Computed values

Calculations on rhombohedral CoYF6 in R-3 with PBEsol yield a volume of 15.4 Å³/atom.
Calculations on orthorhombic ZnBa2S3 in Pnma (+0.8% biaxial strain in the (001) plane) with r2SCAN yield a volume of 27.2 Å³/atom. Experiment gives unstrained ZnBa2S3 (Pnma) a volume of 26.74 Å³/atom (diffraction).
With PBEsol, we obtain for HgSnSTe in I-4m2 a volume of 25.4 Å³/atom.
Calculations on tetragonal Pd6MnNb in P4/mmm with PBEsol yield a volume of 14.7 Å³/atom.